Compound	Symmetry	Case	Theory	Remark	Cell volume per atom [Å³/atom]	measured
rhombohedral Sn2Pb3Se2Te3	R-3m	-	DFT-PBEsol	-	30.4	-
FeNiSb	P-62m	-	TPSS	not the ground state	14.8	-
LiBSe2	I-42d	-1% uniaxial strain along [001]	MACE-MPA-0 (machine-learned potential)	-	18.1	-
NbFeIrNi	Pmmm	-1.5% biaxial strain in the (001) plane	DFT-PBEsol	-	12.8	-
trigonal BaIrAlO6	P-31c	-	DFT-PBEsol	-	14.2	-
cubic NaCaSb	F-43m	-	DFT-PBEsol	-	32.5	-
In4Pd6SnPb	C2/m	+0.5% biaxial strain in the (100) plane	DFT-PBEsol	-	17.9	-
rhombohedral KNaSrCaBr6	R3	-	DFT-PBEsol	-	34.0	-
monoclinic C12H12O4	C2/m	at 3 GPa	HSE06+D3(BJ)	-	7.6	C12H12O4 (C2/m) at ambient pressure: volume 9.20 Å³/atom (293 K, diffraction)
cubic ScRhCoGe	F-43m	at 15 GPa	MS-B86bl	-	13.2	-
orthorhombic Ni6Pd2Sn3Sb	Pmm2	under uniaxial strain of -0.5% in the [001] direction	hybrid DFT (HSE06)	-	16.0	-
orthorhombic InGa3AsSb3	Amm2	-	DFT-PBEsol	doubtful: two programs disagree under PBEsol	28.5	-